Relaxed structures from a DFT study of Ru on Ga's site in GaN (P63mc)

They can include metastable forms and reference structures, such as a clean host or a free molecule. Learned potentials proposed many of the starting structures, and made any amorphous part.

A periodic cell (Ga35N36Ru, charge -3, net moment 2 μB), relaxed in DD-RSH-CAM:
72
Lattice="9.5516 0 0 4.7758 8.2719 0 0 0 10.3689" pbc="T T T"
Ru 9.62 1.804 0.606
N 3.23 1.841 1.945
N 6.348 1.838 1.936
N 4.784 4.595 1.947
N 7.953 4.616 1.945
N 11.167 4.619 1.95
N 12.729 7.326 1.945
N 6.39 7.316 1.952
N 9.558 7.351 1.95
Ga 1.618 0.909 2.526
Ga 4.784 0.92 2.576
Ga 7.921 0.894 2.564
N 9.525 1.855 2.631
Ga 3.185 3.671 2.566
Ga 6.383 3.67 2.564
Ga 9.559 3.726 2.572
Ga 4.782 6.442 2.565
Ga 7.966 6.431 2.576
Ga 11.152 6.432 2.576
N 4.784 0.912 4.537
N 3.194 3.682 4.529
N 6.377 3.678 4.528
N 4.782 6.435 4.527
N 7.974 6.438 4.536
N 11.144 6.439 4.538
N 1.669 0.884 4.551
N 7.894 0.878 4.571
N 9.562 3.767 4.574
Ga 9.559 1.841 4.969
Ga 3.199 1.835 5.175
Ga 6.363 1.835 5.185
Ga 4.785 4.599 5.167
Ga 7.966 4.61 5.189
Ga 11.155 4.611 5.191
Ga 12.732 7.346 5.185
Ga 6.383 7.354 5.172
Ga 9.559 7.353 5.189
N 9.548 1.837 7.015
N 6.349 1.849 7.12
N 3.203 1.85 7.112
N 4.779 4.593 7.121
N 7.941 4.602 7.123
N 11.165 4.601 7.126
N 6.367 7.33 7.109
N 12.739 7.327 7.119
N 9.553 7.351 7.146
Ga 1.568 0.932 7.733
Ga 7.982 0.93 7.746
Ga 4.774 0.927 7.802
Ga 9.552 3.644 7.754
Ga 3.187 3.673 7.774
Ga 6.37 3.674 7.776
Ga 4.779 6.434 7.77
Ga 7.951 6.431 7.8
Ga 11.153 6.428 7.806
N 1.696 0.864 9.6
N 7.877 0.873 9.618
N 9.555 3.779 9.628
N 4.777 0.936 9.743
N 3.199 3.685 9.72
N 6.367 3.685 9.723
N 4.782 6.426 9.715
N 7.953 6.434 9.74
N 11.162 6.427 9.746
Ga 3.122 1.831 10.343
Ga 6.425 1.825 10.333
Ga 11.108 4.549 10.346
Ga 8.004 4.564 10.338
Ga 6.347 7.418 10.346
Ga 9.557 7.354 10.345
Ga 12.764 7.416 10.34
Ga 4.781 4.6 10.356

A periodic cell (Ga35N36Ru, charge -1), relaxed in DD-RSH-CAM with forces of up to 0.16 eV/Å left:
72
Lattice="9.5516 0 0 4.7758 8.2719 0 0 0 10.3689" pbc="T T T"
Ga 3.246 1.853 0.009
Ga 6.403 1.863 0.013
Ga 7.956 4.576 0.014
Ga 11.108 4.58 0.001
Ga 6.377 7.292 0.018
Ga 12.748 7.404 0.001
N 3.185 1.842 1.965
N 6.35 1.852 1.97
N 9.521 1.861 1.97
N 4.76 4.602 1.958
N 7.937 4.604 1.972
N 11.13 4.603 1.962
N 6.365 7.345 1.972
N 9.545 7.357 1.955
N 12.724 7.362 1.961
Ga 1.554 0.939 2.554
Ga 4.773 0.921 2.594
Ga 7.961 0.943 2.571
Ga 3.167 3.684 2.588
Ga 6.353 3.685 2.6
Ga 9.532 3.67 2.573
Ga 4.761 6.442 2.589
Ga 7.959 6.436 2.596
Ga 11.138 6.44 2.589
N 1.593 0.925 4.54
N 4.783 0.922 4.549
N 7.957 0.927 4.546
N 3.178 3.691 4.543
N 9.55 3.69 4.548
N 4.766 6.441 4.543
N 7.968 6.438 4.549
N 6.361 3.687 4.556
N 11.143 6.442 4.553
Ga 3.189 1.848 5.16
Ga 6.372 1.845 5.189
Ga 9.549 1.85 5.173
Ga 4.769 4.605 5.187
Ga 7.961 4.6 5.192
Ga 11.135 4.602 5.192
Ga 6.367 7.352 5.159
Ga 9.552 7.36 5.195
Ga 12.732 7.369 5.19
N 6.367 1.845 7.14
N 9.555 1.839 7.131
N 3.203 1.851 7.105
N 4.764 4.599 7.138
N 7.951 4.593 7.141
N 11.131 4.597 7.148
N 6.363 7.324 7.102
N 12.729 7.364 7.147
N 9.545 7.356 7.151
Ga 1.625 0.896 7.698
Ga 4.778 0.928 7.79
Ga 7.963 0.936 7.813
Ga 3.173 3.676 7.775
Ga 6.36 3.682 7.786
Ga 9.537 3.671 7.82
Ga 4.769 6.44 7.774
Ga 7.952 6.431 7.795
Ga 11.142 6.437 7.793
N 1.898 0.721 9.592
N 4.829 0.932 9.741
N 3.177 3.685 9.73
N 6.345 3.696 9.738
N 4.766 6.432 9.727
N 7.977 6.401 9.742
N 11.157 6.44 9.743
N 7.954 0.965 9.754
N 9.508 3.704 9.755
Ru 9.868 1.675 10.242
Ga 4.756 4.607 10.367
Ga 9.552 7.357 10.361

A periodic cell (Ga35N36Ru, charge -1, net moment 4 μB), relaxed in DD-RSH-CAM with forces of up to 0.23 eV/Å left:
72
Lattice="9.5516 0 0 4.7758 8.2719 0 0 0 10.3689" pbc="T T T"
Ru 9.541 1.834 0.028
N 9.556 7.348 1.948
N 3.19 1.832 1.962
N 6.371 1.832 1.958
N 4.78 4.593 1.95
N 7.967 4.588 1.951
N 11.144 4.587 1.954
N 6.376 7.344 1.956
N 12.737 7.347 1.954
N 9.556 1.816 2.177
Ga 1.605 0.905 2.624
Ga 4.781 0.914 2.586
Ga 7.958 0.906 2.622
Ga 3.185 3.67 2.582
Ga 6.376 3.672 2.58
Ga 9.557 3.664 2.605
Ga 4.781 6.436 2.582
Ga 7.967 6.426 2.581
Ga 11.146 6.427 2.58
N 4.785 0.918 4.542
N 3.196 3.679 4.539
N 6.372 3.681 4.535
N 4.786 6.436 4.54
N 7.971 6.437 4.537
N 11.15 6.438 4.537
N 1.62 0.911 4.58
N 7.95 0.911 4.581
N 9.56 3.697 4.572
Ga 3.2 1.841 5.189
Ga 6.367 1.844 5.184
Ga 9.56 1.84 5.167
Ga 4.783 4.599 5.18
Ga 7.962 4.602 5.177
Ga 11.158 4.603 5.178
Ga 6.38 7.348 5.188
Ga 12.741 7.346 5.185
Ga 9.56 7.354 5.183
N 3.198 1.845 7.131
N 6.357 1.848 7.125
N 9.556 1.836 7.133
N 4.779 4.596 7.136
N 7.945 4.602 7.117
N 11.165 4.603 7.118
N 6.371 7.341 7.13
N 12.74 7.338 7.127
N 9.556 7.351 7.14
Ga 9.555 3.696 7.743
Ga 1.605 0.914 7.771
Ga 4.78 0.923 7.786
Ga 7.95 0.913 7.758
Ga 3.188 3.676 7.777
Ga 6.371 3.678 7.776
Ga 4.781 6.436 7.776
Ga 7.961 6.43 7.784
Ga 11.15 6.43 7.786
N 9.558 3.846 9.634
N 1.737 0.861 9.679
N 4.779 0.926 9.734
N 7.809 0.854 9.662
N 3.195 3.685 9.731
N 6.371 3.688 9.73
N 4.785 6.444 9.729
N 7.963 6.439 9.731
N 11.154 6.435 9.734
Ga 3.2 1.838 10.367
Ga 6.359 1.841 10.365
Ga 4.781 4.607 10.362
Ga 7.979 4.603 10.357
Ga 11.139 4.6 10.359
Ga 6.387 7.365 10.359
Ga 9.558 7.355 10.354
Ga 12.734 7.362 10.359

A periodic cell (Ga35N36Ru, charge -1, net moment 2 μB), relaxed in DD-RSH-CAM with forces of up to 0.14 eV/Å left:
72
Lattice="9.5516 0 0 4.7758 8.2719 0 0 0 10.3689" pbc="T T T"
Ru 9.617 1.744 0.05
Ga 6.393 1.841 0.003
Ga 12.752 7.359 0.007
N 3.162 1.834 1.942
N 9.547 7.353 1.947
N 6.355 1.836 1.962
N 4.771 4.594 1.951
N 7.95 4.601 1.956
N 11.132 4.592 1.954
N 12.724 7.346 1.966
N 6.363 7.354 1.952
N 9.497 1.843 2.147
Ga 1.562 0.92 2.601
Ga 4.762 0.919 2.578
Ga 7.933 0.908 2.629
Ga 3.174 3.675 2.573
Ga 6.367 3.675 2.585
Ga 9.534 3.682 2.609
Ga 4.771 6.436 2.581
Ga 7.955 6.436 2.579
Ga 11.135 6.429 2.587
N 4.778 0.922 4.535
N 3.19 3.684 4.53
N 6.37 3.679 4.543
N 4.776 6.436 4.538
N 7.965 6.44 4.536
N 11.144 6.439 4.545
N 1.602 0.919 4.565
N 7.943 0.912 4.588
N 9.555 3.697 4.573
Ga 3.193 1.847 5.17
Ga 6.362 1.842 5.192
Ga 9.548 1.845 5.177
Ga 4.78 4.6 5.179
Ga 7.959 4.605 5.185
Ga 11.15 4.602 5.183
Ga 6.372 7.349 5.174
Ga 12.735 7.35 5.193
Ga 9.553 7.357 5.183
N 6.371 1.841 7.14
N 9.559 1.84 7.138
N 3.209 1.852 7.109
N 4.782 4.595 7.134
N 7.954 4.599 7.127
N 11.162 4.602 7.125
N 6.371 7.334 7.113
N 12.741 7.348 7.14
N 9.554 7.352 7.14
Ga 1.622 0.912 7.729
Ga 4.782 0.923 7.78
Ga 7.968 0.92 7.786
Ga 3.189 3.679 7.771
Ga 6.377 3.677 7.778
Ga 9.561 3.691 7.783
Ga 4.782 6.436 7.774
Ga 7.96 6.43 7.788
Ga 11.152 6.432 7.786
N 1.766 0.826 9.615
N 4.811 0.924 9.73
N 7.909 0.876 9.724
N 3.2 3.682 9.727
N 6.383 3.681 9.732
N 9.571 3.824 9.673
N 4.791 6.432 9.727
N 7.971 6.429 9.733
N 11.168 6.449 9.734
Ga 3.213 1.831 10.34
Ga 4.79 4.597 10.361
Ga 7.992 4.594 10.358
Ga 11.142 4.609 10.354
Ga 6.387 7.359 10.353
Ga 9.56 7.35 10.352

A periodic cell (Ga35N36Ru, charge -1, net moment 4 μB), relaxed in DD-RSH-CAM with forces of up to 0.16 eV/Å left:
72
Lattice="9.5516 0 0 4.7758 8.2719 0 0 0 10.3689" pbc="T T T"
Ru 9.606 1.811 0.044
N 4.776 4.596 1.949
N 9.551 7.352 1.946
N 3.178 1.834 1.952
N 6.362 1.837 1.958
N 7.961 4.595 1.953
N 11.139 4.591 1.956
N 12.73 7.348 1.959
N 6.371 7.354 1.952
N 9.535 1.835 2.187
Ga 1.588 0.916 2.616
Ga 4.772 0.919 2.581
Ga 7.942 0.91 2.628
Ga 3.181 3.674 2.579
Ga 6.371 3.675 2.582
Ga 9.547 3.679 2.619
Ga 4.776 6.439 2.579
Ga 7.962 6.432 2.58
Ga 11.14 6.428 2.583
N 4.783 0.919 4.536
N 3.195 3.683 4.534
N 6.372 3.681 4.539
N 4.782 6.436 4.536
N 7.97 6.439 4.537
N 11.147 6.439 4.539
N 1.617 0.913 4.577
N 7.945 0.911 4.583
N 9.558 3.701 4.579
Ga 3.2 1.846 5.178
Ga 6.363 1.844 5.188
Ga 9.557 1.841 5.167
Ga 4.782 4.6 5.18
Ga 7.96 4.605 5.185
Ga 11.157 4.604 5.184
Ga 6.376 7.347 5.181
Ga 12.738 7.346 5.188
Ga 9.558 7.357 5.184
N 3.204 1.849 7.116
N 6.36 1.845 7.129
N 9.553 1.835 7.129
N 4.779 4.595 7.136
N 7.948 4.601 7.126
N 11.162 4.601 7.124
N 6.37 7.333 7.12
N 12.738 7.34 7.13
N 9.554 7.353 7.14
Ga 1.615 0.91 7.739
Ga 4.779 0.923 7.787
Ga 7.952 0.914 7.772
Ga 3.187 3.676 7.776
Ga 6.371 3.676 7.778
Ga 9.555 3.688 7.759
Ga 4.778 6.435 7.774
Ga 7.961 6.431 7.788
Ga 11.149 6.43 7.789
N 1.764 0.844 9.633
N 7.832 0.846 9.677
N 4.791 0.927 9.736
N 3.2 3.684 9.732
N 6.376 3.681 9.732
N 9.572 3.825 9.654
N 4.785 6.44 9.728
N 7.966 6.43 9.735
N 11.156 6.435 9.737
Ga 3.203 1.836 10.357
Ga 6.375 1.835 10.362
Ga 4.788 4.604 10.36
Ga 7.984 4.593 10.355
Ga 11.143 4.602 10.36
Ga 6.385 7.362 10.355
Ga 9.558 7.355 10.351
Ga 12.733 7.359 10.362

A periodic cell (Ga35N36Ru, charge -2, net moment 1 μB), relaxed in DD-RSH-CAM with forces of up to 0.13 eV/Å left:
72
Lattice="9.5516 0 0 4.7758 8.2719 0 0 0 10.3689" pbc="T T T"
Ru 9.548 1.766 0.327
N 3.192 1.835 1.945
N 6.364 1.836 1.945
N 4.778 4.595 1.949
N 12.733 7.347 1.949
N 9.554 7.352 1.945
N 7.958 4.605 1.953
N 11.148 4.604 1.95
N 6.377 7.344 1.954
N 9.548 1.857 2.409
Ga 1.608 0.909 2.596
Ga 4.778 0.92 2.569
Ga 7.941 0.908 2.607
Ga 3.179 3.672 2.57
Ga 6.378 3.673 2.571
Ga 9.552 3.713 2.612
Ga 4.779 6.442 2.571
Ga 7.962 6.434 2.574
Ga 11.148 6.434 2.573
N 4.785 0.918 4.531
N 3.193 3.682 4.53
N 6.376 3.681 4.533
N 4.783 6.436 4.531
N 7.971 6.439 4.535
N 11.148 6.44 4.535
N 1.642 0.901 4.575
N 7.927 0.901 4.579
N 9.561 3.736 4.585
Ga 9.56 1.847 5.087
Ga 3.203 1.842 5.181
Ga 6.363 1.841 5.186
Ga 4.783 4.598 5.172
Ga 7.963 4.609 5.193
Ga 11.157 4.61 5.192
Ga 6.381 7.348 5.181
Ga 12.737 7.348 5.185
Ga 9.558 7.356 5.182
N 3.205 1.849 7.117
N 6.355 1.846 7.122
N 9.555 1.837 7.069
N 4.779 4.593 7.127
N 7.946 4.6 7.128
N 11.164 4.601 7.129
N 6.369 7.33 7.116
N 12.74 7.333 7.121
N 9.554 7.351 7.14
Ga 1.588 0.923 7.743
Ga 7.976 0.925 7.746
Ga 4.778 0.924 7.794
Ga 3.188 3.674 7.775
Ga 6.372 3.674 7.775
Ga 9.555 3.659 7.768
Ga 4.78 6.433 7.771
Ga 7.956 6.43 7.798
Ga 11.152 6.429 7.798
N 1.717 0.851 9.614
N 7.88 0.87 9.631
N 9.556 3.796 9.644
N 4.788 0.932 9.74
N 3.198 3.682 9.726
N 6.37 3.682 9.726
N 4.783 6.426 9.721
N 7.957 6.431 9.742
N 11.164 6.432 9.743
Ga 3.152 1.827 10.338
Ga 6.412 1.829 10.339
Ga 7.998 4.571 10.346
Ga 11.117 4.567 10.344
Ga 6.361 7.397 10.344
Ga 9.557 7.352 10.344
Ga 12.756 7.394 10.342
Ga 4.783 4.598 10.356

A periodic cell (Ga35N36Ru, charge -2, net moment 3 μB), relaxed in DD-RSH-CAM with forces of up to 0.11 eV/Å left:
72
Lattice="9.5516 0 0 4.7758 8.2719 0 0 0 10.3689" pbc="T T T"
Ru 9.577 1.82 0.189
N 4.779 4.596 1.948
N 9.555 7.353 1.946
N 3.194 1.836 1.95
N 6.365 1.837 1.95
N 7.96 4.601 1.954
N 11.149 4.602 1.953
N 6.376 7.348 1.952
N 12.734 7.347 1.95
N 9.553 1.845 2.365
Ga 1.602 0.916 2.598
Ga 4.78 0.921 2.577
Ga 7.957 0.916 2.597
Ga 3.181 3.673 2.574
Ga 6.378 3.673 2.575
Ga 9.556 3.692 2.608
Ga 4.779 6.443 2.574
Ga 7.963 6.434 2.577
Ga 11.148 6.434 2.577
N 4.783 0.918 4.536
N 3.193 3.682 4.533
N 6.375 3.681 4.534
N 4.783 6.435 4.532
N 7.971 6.439 4.537
N 11.147 6.439 4.537
N 1.639 0.901 4.579
N 7.929 0.901 4.579
N 9.561 3.727 4.583
Ga 9.559 1.842 5.106
Ga 3.201 1.842 5.186
Ga 6.365 1.841 5.185
Ga 4.783 4.599 5.174
Ga 7.963 4.607 5.19
Ga 11.156 4.608 5.191
Ga 6.38 7.349 5.184
Ga 12.737 7.348 5.185
Ga 9.559 7.356 5.186
N 3.204 1.849 7.121
N 6.352 1.848 7.121
N 9.552 1.834 7.088
N 4.778 4.594 7.128
N 7.943 4.602 7.126
N 11.164 4.602 7.127
N 6.369 7.329 7.12
N 12.738 7.33 7.12
N 9.555 7.353 7.143
Ga 1.594 0.918 7.753
Ga 4.778 0.925 7.801
Ga 7.961 0.917 7.756
Ga 3.187 3.675 7.778
Ga 6.37 3.674 7.777
Ga 9.554 3.671 7.762
Ga 4.778 6.433 7.774
Ga 7.958 6.431 7.8
Ga 11.152 6.43 7.802
N 1.756 0.828 9.623
N 7.818 0.836 9.628
N 9.556 3.836 9.638
N 4.783 0.934 9.746
N 3.197 3.682 9.729
N 6.369 3.681 9.728
N 4.782 6.429 9.724
N 7.96 6.428 9.742
N 11.16 6.427 9.746
Ga 3.164 1.827 10.347
Ga 6.402 1.827 10.346
Ga 7.992 4.58 10.349
Ga 11.123 4.578 10.349
Ga 6.371 7.382 10.347
Ga 9.558 7.354 10.345
Ga 12.746 7.387 10.347
Ga 4.782 4.598 10.356

A periodic cell (Ga35N36Ru, charge -1, atomic moments summing to 3.5 μB), relaxed in r2SCAN with forces of up to 0.14 eV/Å left:
72
Lattice="9.5516 0 0 4.7758 8.2719 0 0 0 10.3689" pbc="T T T"
Ru 9.601 1.823 0.066
N 4.776 4.595 1.95
N 9.552 7.351 1.948
N 3.178 1.834 1.955
N 6.362 1.835 1.958
N 7.96 4.595 1.952
N 11.139 4.592 1.957
N 12.73 7.348 1.958
N 6.369 7.355 1.95
N 9.532 1.832 2.186
Ga 1.589 0.915 2.614
Ga 4.772 0.917 2.582
Ga 7.938 0.907 2.63
Ga 3.179 3.674 2.579
Ga 6.371 3.674 2.581
Ga 9.546 3.681 2.617
Ga 4.776 6.438 2.579
Ga 7.96 6.433 2.578
Ga 11.142 6.429 2.584
N 4.784 0.918 4.538
N 3.193 3.682 4.535
N 6.372 3.679 4.538
N 4.781 6.435 4.536
N 7.969 6.438 4.535
N 11.148 6.438 4.54
N 1.615 0.913 4.574
N 7.946 0.911 4.583
N 9.558 3.699 4.576
Ga 3.2 1.844 5.179
Ga 6.365 1.843 5.19
Ga 9.556 1.841 5.17
Ga 4.782 4.599 5.178
Ga 7.96 4.604 5.184
Ga 11.155 4.604 5.184
Ga 6.377 7.347 5.179
Ga 12.739 7.347 5.19
Ga 9.557 7.355 5.184
N 3.205 1.849 7.118
N 6.362 1.845 7.13
N 9.555 1.835 7.13
N 4.779 4.595 7.132
N 7.948 4.601 7.123
N 11.163 4.6 7.124
N 6.37 7.332 7.117
N 12.741 7.339 7.13
N 9.555 7.352 7.139
Ga 1.613 0.909 7.74
Ga 4.78 0.923 7.786
Ga 7.957 0.915 7.776
Ga 3.189 3.676 7.776
Ga 6.371 3.677 7.776
Ga 9.554 3.687 7.758
Ga 4.78 6.434 7.776
Ga 7.96 6.43 7.785
Ga 11.151 6.43 7.787
N 1.752 0.851 9.634
N 7.838 0.848 9.678
N 4.787 0.926 9.734
N 3.201 3.684 9.73
N 6.378 3.682 9.728
N 9.572 3.828 9.651
N 4.788 6.438 9.728
N 7.965 6.434 9.732
N 11.155 6.434 9.734
Ga 3.2 1.837 10.36
Ga 6.378 1.837 10.361
Ga 4.789 4.602 10.361
Ga 7.985 4.594 10.354
Ga 11.145 4.601 10.361
Ga 6.384 7.367 10.354
Ga 9.559 7.355 10.354
Ga 12.736 7.358 10.361

A periodic cell (Ga35N36Ru, charge -1, atomic moments summing to 3.5 μB), relaxed in r2SCAN:
72
Lattice="9.5516 0 0 4.7758 8.2719 0 0 0 10.3689" pbc="T T T"
Ru 9.647 1.8 0.105
N 4.775 4.596 1.947
N 7.958 4.598 1.95
N 6.368 7.354 1.949
N 9.551 7.351 1.946
N 3.178 1.834 1.954
N 6.358 1.836 1.956
N 11.138 4.593 1.957
N 12.729 7.349 1.957
N 9.52 1.838 2.195
Ga 1.586 0.916 2.609
Ga 4.77 0.917 2.582
Ga 7.929 0.905 2.631
Ga 3.179 3.675 2.578
Ga 6.37 3.675 2.58
Ga 9.543 3.688 2.618
Ga 4.774 6.438 2.578
Ga 7.959 6.434 2.578
Ga 11.141 6.429 2.583
N 4.784 0.917 4.537
N 3.191 3.682 4.533
N 6.372 3.678 4.536
N 4.779 6.435 4.534
N 7.969 6.437 4.534
N 11.146 6.439 4.539
N 1.615 0.913 4.57
N 7.943 0.91 4.582
N 9.557 3.702 4.574
Ga 3.2 1.845 5.178
Ga 6.364 1.843 5.194
Ga 9.554 1.842 5.162
Ga 4.782 4.598 5.177
Ga 7.959 4.604 5.187
Ga 11.155 4.605 5.187
Ga 6.375 7.346 5.177
Ga 12.737 7.347 5.192
Ga 9.557 7.354 5.188
N 3.204 1.849 7.116
N 6.363 1.844 7.134
N 9.555 1.835 7.12
N 4.779 4.596 7.13
N 7.949 4.6 7.125
N 11.16 4.6 7.126
N 6.37 7.332 7.114
N 12.739 7.342 7.133
N 9.555 7.352 7.142
Ga 1.609 0.91 7.728
Ga 4.779 0.923 7.789
Ga 7.961 0.918 7.777
Ga 3.188 3.677 7.774
Ga 6.37 3.677 7.776
Ga 9.553 3.681 7.759
Ga 4.779 6.434 7.773
Ga 7.96 6.431 7.787
Ga 11.15 6.43 7.792
N 1.758 0.849 9.619
N 4.789 0.93 9.737
N 7.858 0.863 9.683
N 3.201 3.687 9.726
N 6.377 3.684 9.727
N 9.569 3.803 9.655
N 4.785 6.437 9.725
N 7.964 6.431 9.734
N 11.159 6.432 9.739
Ga 3.197 1.844 10.361
Ga 6.385 1.84 10.361
Ga 4.788 4.603 10.361
Ga 7.987 4.589 10.353
Ga 11.14 4.592 10.362
Ga 6.378 7.367 10.353
Ga 9.56 7.355 10.354
Ga 12.742 7.368 10.362
